Computed values

DFT (PBE) predicts that Heusler SnFeRu2 has a maximum local magnetic moment of 3.15 μB, a saturation magnetization of 0.80 T, an unsigned degree of spin polarisation at E_F of 69 % and a FM stabilisation energy against the most favourable competing order of 80 meV per magnetic atom. In the lab, it shows an ordered moment of 3.16 μB (for Fe, at 15 K, by neutron diffraction, on a powder) and a saturation moment per atom of 0.825 μB (Heusler, 77 K, in a field of 7 kOe). DFT (PBE) predicts that alpha-Cr has a maximum local magnetic moment of 1.02 μB, a saturation magnetization of 0.00 T, an unsigned degree of spin polarisation at E_F of 0.0 % and a FM stabilisation energy against the most favourable competing order of -13 meV per magnetic atom. In the lab, it shows an ordered moment of 0.4 μB (bcc, for Cr, approximate value). DFT (r2SCAN) gives plutonium niobium carbide (PuNbC2) (I41/amd) a maximum local magnetic moment of 3.71 μB, a saturation magnetization of 0.00 T, an unsigned degree of spin polarisation at E_F of 0.0 % and a FM stabilisation energy against the most favourable competing order of -87 meV per magnetic atom. DFT (r2SCAN) predicts that sodium copper oxide (NaCu2O2) (Pnma) has a maximum local magnetic moment of 0.60 μB and a saturation magnetization of 0.00 T. Experiment gives NaCu2O2 (Pnma) an ordered moment of 0.64 μB (isostructural to LiCu2O2, for Cu, quoted from earlier work). r²SCAN+U+rVV10 gives cesium vanadium bromide (Cs2VBr6) (I4/mmm) (remark: the magnetic order is undecided) a maximum local magnetic moment of 1.08 μB, a saturation magnetization of 0.04 T and a FM stabilisation energy against the most favourable competing order of 0.0 meV per magnetic atom. r²SCAN+U predicts that nickel oxide (Ni5O6) (C2/m) has a maximum local magnetic moment of 1.66 μB, a saturation magnetization of 0.22 T and a FM stabilisation energy against the most favourable competing order of -46.1 meV per magnetic atom. r²SCAN+rVV10 predicts that α-MnSe has a maximum local magnetic moment of 4.35 μB, a saturation magnetization of 0.00 T and a FM stabilisation energy against the most favourable competing order of -100 meV per magnetic atom. DFT (r2SCAN) predicts that lithium manganese cadmium arsenide (Li2Mn4CdAs4) (Pmm2) has a maximum local magnetic moment of 4.01 μB, a saturation magnetization of 0.00 T and a FM stabilisation energy against the most favourable competing order of -415 meV per magnetic atom.